DFT results

[r2SCAN meta-GGA] ScSnN (P-6m2, no. 187), pressurized to 10 GPa: cell volume per atom = 15.8 Å3/atom
[r2SCAN+SOC] RhPt8 (I4/mmm, no. 139), +0.75% strain applied along the [001] axis: cell volume per atom = 15.2 Å3/atom
[r2SCAN meta-GGA] Li2MnSiSe4 (I-42m, no. 121), +0.75% (001) biaxial strain: cell volume per atom = 23.2 Å3/atom
[MACE-MPA-0 (machine-learned potential)] Mg2MoO5 (Cmcm, no. 63), pressurized to 5 GPa: cell volume per atom = 11.9 Å3/atom
[PET-OMat-S (machine-learned potential)] SrIrGaO6 (P312): cell volume per atom = 14.2 Å3/atom
[DFT-LDA] GaSCl (Amm2), +0.75% biaxial strain in the (001) plane (remark: doubtful: it relaxed to a cell whose proportions differ from the given one's by over 8%): cell volume per atom = 23.5 Å3/atom
[DFT-LDA] Ga2In2Se3Te3 (P2/m, no. 10) (remark: doubtful: it relaxed to a cell whose proportions differ from the given one's by over 8%): cell volume per atom = 24.8 Å3/atom
[r2SCAN+SOC] Pb2ZrO2Se2 (I4/mmm, no. 139), +3% strain applied along the [110] axis: cell volume per atom = 20.8 Å3/atom
[r2SCAN meta-GGA] CsGeBiCl6 (P312, no. 149): cell volume per atom = 36.8 Å3/atom
[DFT (PBEsol)] BaSeBr (Immm, no. 71): cell volume per atom = 35.5 Å3/atom
[DFT (PBEsol)] HfTi3CN2 (P1, no. 1), -0.8% strain applied along the [100] axis: cell volume per atom = 11.4 Å3/atom
[rVV10] Sn2H2Cl4 (P2_1/c, no. 14), -1% (001) biaxial strain: cell volume per atom = 24.3 Å3/atom
[DFT (PBEsol)] PdCoNi4 (Pmmm, no. 47): cell volume per atom = 11.2 Å3/atom
[MACE-MPA-0 (machine-learned potential)] Pt6Mn5Fe (C2/m, no. 12): cell volume per atom = 14.9 Å3/atom
[r2SCAN meta-GGA] Sn5Se5S (Cm, no. 8): cell volume per atom = 27.2 Å3/atom
[BLYP] LaCsSeTe (R3m, no. 160): cell volume per atom = 42.9 Å3/atom
[HSE06+D3] As2SO2 (C2, no. 5), +3% (001) biaxial strain: cell volume per atom = 21.4 Å3/atom
[PET-OMat-S (machine-learned potential)] Ta3Mo5 (Imm2, no. 44), -1% (100) biaxial strain: cell volume per atom = 16.4 Å3/atom
[HSE06+D3] CO2 (carbon dioxide) (Pa-3, no. 205), pressurized to 1 GPa: cell volume per atom = 13.8 Å3/atom [experimental value: CO2 (Pa-3) at ambient pressure: volume = 14.82 Å³/atom (150 K, diffraction)]
[r2SCAN meta-GGA] PtRhNiAl3 (I4/mmm, no. 139): cell volume per atom = 13.1 Å3/atom
[r2SCAN+D3(BJ)] Se (selenium) (R-3m, no. 166), pressurized to 4 GPa: cell volume per atom = 23.3 Å3/atom [experimental value: Se (P21/c) at ambient pressure: volume = 29.25 Å³/atom (150 K, diffraction)]
[r2SCAN+D3(BJ)] C4H10N12O8 (C2/c, no. 15), pressurized to 3 GPa: cell volume per atom = 8.6 Å3/atom [experimental value: C4H10N12O8 (C2/c) at ambient pressure: volume = 10.27 Å³/atom (296 K, diffraction)]
[DFT (PBEsol)] GeHfO3 (Pm-3m), at 6 GPa: cell volume per atom = 13.0 Å3/atom
[DFT (PBEsol)] LiIn5S4Se4 (P-42m, no. 111), +1% strain applied along the [110] axis: cell volume per atom = 26.0 Å3/atom